First-principles data

LaYAl2O6 (R32), ε_biax = -1.5% in the (0001) plane, all other strains zero | LAK | calculated band-gap energy 5.1 eV
Ba2OS (R-3m) | MACE-MPA-0 (machine-learned potential) | formation energy from the elements -2.2 eV atom⁻¹
AlBN2 (Pmm2) | PBE0 | calculated band-gap energy 4.4 eV
Cs2MnO3 (Cmce) | DFT (r2SCAN) | net magnetization 0.5 Bohr magnetons per atom
ordered NiGe0.25Si0.75 (Pm), shear strain of +3.6% between the [001] and [100] directions | PET-OMat-S (machine-learned potential) | strain energy 5.982 meV per atom | σ_shear 4.222 GPa
GeSc2Se4 (I-4m2) | MACE-MPA-0 (machine-learned potential) | volume 24 Å3/atom
ThOs2B2 (Fddd), ε_biax = +0.5% in the (010) plane | DFT (r2SCAN) | lattice parameter along the a axis 6.627 Å | lattice parameter b 9.041 Å | c-axis lattice parameter 10.18 Å | calculated density 13.80 g/cm³ | average nearest-neighbor distance 2.255 Å | shortest B–X distance (X in the first shell) 2.103 Å
PdNi (Pmmn), without spin polarization | revPBE (remark: doubtful) | mean density of states in a window of roughly ±0.4 eV centred on EF 1.992 states/eV per atom
Hf3MoN4 (Cmmm) | PET-OMat-S (machine-learned potential) (remark: without LO-TO splitting) | highest optical phonon frequency at Γ 544 cm^-1
Pb3HfZrNbO9 (P3m1) | MACE-MPA-0 (machine-learned potential) | C44 19.30 GPa
ordered Ba0.5Ca0.5MnO3 (Fm-3m) | DFT-PBE (remark: not the ground state) | maximum spin magnetic moment on a single atom 2.678 Bohr magnetons
PtNi5Ge2Si4 (Pm) | MACE-MPA-0 (machine-learned potential) | shear modulus (VRH average) 57.77 GPa | Young's modulus (Voigt–Reuss–Hill average) 155.1 GPa | Poisson's ratio (Voigt–Reuss–Hill average) 0.342 | isotropic aggregate VP 5.425 km s⁻¹ | shear sound speed (polycrystalline) 2.659 km s⁻¹ | elastic-constant Debye temperature TD 381.7 K
SnSi3O8 (C2/m), Cm order | SevenNet-0+D3(BJ) (machine-learned potential) | formation energy from the elements -2.4 eV atom⁻¹
SiO2 (C2/c), ε_biax = -1.6% in the (010) plane | DFT-PBE | volume 15 Å3/atom; vs experimental value: unstrained SiO2 (C2/c): volume = 17.22 Å³/atom (diffraction)
Ga2SiTe (P3m1), +2% biaxial strain in the (0001) plane, other dimensions held | DFT (LDA) | lowest zone-centre optic mode frequency (negative when imaginary) 44.44 cm^-1
HfSiGe2 (P3m1) | PET-OMAD-S (machine-learned potential) (remark: doubtful: it relaxed to a cell whose proportions differ from the given one's by over 8%) | volume 24 Å3/atom
AuZn3B (P6/mmm), pressure: 6 GPa | MACE-MPA-0 (machine-learned potential) | volume 13 Å3/atom
CuGaSSe (I212121) | rSCAN | calculated direct gap Eg,dir 0.618 eV; vs experimental value: CuGaSSe (I-42d): optical gap = 1.92 eV (temperature not clearly stated, probably 77 K, absorption)
Ge3SnTi2O9 (P4/mmm) | DFT-PBEsol | formation energy from the elements -1.7 eV atom⁻¹
Na2Te (Fm-3m) | r²SCAN+rVV10 | calculated direct gap Eg,dir 2.634 eV
Li2TaVO6 (R3), uniaxially strained by +3% along [0001] | DFT-PBE | lattice parameter along the a axis 5.074 Å | c-axis lattice parameter 14.11 Å | calculated density 5.410 g/cm³ | average nearest-neighbor distance 1.861 Å | shortest Ta–X distance (X in the first shell) 1.875 Å | d_max from Ta to its first coordination shell 1.875 Å
InGa3Te4 (P3m1) | PET-MAD-S 1.6+D3(BJ) (machine-learned potential) | C44 10.43 GPa | Poisson's ratio (Voigt–Reuss–Hill average) 0.246
Sn4PbGe3 (Pm) | LAK | mean density of states in a window of roughly ±0.2 eV centred on EF 0.049 states/eV per atom
ordered W0.5Mo0.5O3, 2D slab | DFT-PBE | calculated direct gap Eg,dir 2.252 eV